Computed values

Crystal; Symmetry; Case; Method; Remark; Volume [Å³ per atom]; observed
monoclinic Ir2B3; C2/m, monoclinic; -; DFT (r2SCAN); -; 10.1; -
triclinic Ti2ZrSi3O12; P1, triclinic; -; DFT-PBEsol; -; 16.4; -
paraelectric lithium metaniobate; -; -; DFT-PBE; -; 11.0; volume 10.29 Å³/atom (diffraction)
cubic BiFePb2O6; Fm-3m, cubic; pressurized to 2.5 GPa; MACE-MPA-0 (machine-learned potential); not the ground state; 13.9; -
Ruddlesden–Popper Sn2Ba3O7; -; -; SevenNet-0 (machine-learned potential); -; 16.1; -
monoclinic ordered In0.25Ga0.75N; Cm, monoclinic; -1% isotropic strain within the (100) plane; DFT-PBE; -; 12.6; -
orthorhombic La2NCl3; Ibam, orthorhombic; +0.5% isotropic strain within the (001) plane; DFT-PBE; -; 25.5; -
IrNi3Si4; Pm; -1.5% biaxial strain in the (010) plane; GFN1-xTB (tight binding); doubtful: it relaxed to a cell whose proportions differ from the given one's by over 8%; 14.1; -
orthorhombic Pb3Si5; Pmm2, orthorhombic; uniaxial [100] strain of -1%; DFT-PBEsol; -; 26.5; -
rhombohedral ordered Cd0.5Zn0.5Te; R3m, rhombohedral; -; DFT (r2SCAN); -; 31.6; -
monoclinic ordered Sn0.25Ge0.25Si0.5O2; C2, monoclinic; -3% isotropic strain within the (001) plane; rigid-ion Morse (force field); -; 17.6; -
BaSrAsI; R3m; -; PET-OMAD-S (machine-learned potential); -; 37.4; -
trigonal Sn2VS6; P-3m1, trigonal; -; PBE+D3(BJ); -; 20.5; -
orthorhombic PbSiC2; Pmm2, orthorhombic; pressurized to 1.5 GPa; DFT (LDA); -; 14.5; -
orthorhombic Ti2PbCaO5Te; Amm2, orthorhombic; -; SevenNet-l3i5 (machine-learned potential); -; 18.1; -
orthorhombic Zn2CuNi; Pmmm, orthorhombic; -2.4% isotropic strain within the (010) plane; vdW-DF-cx; -; 11.9; -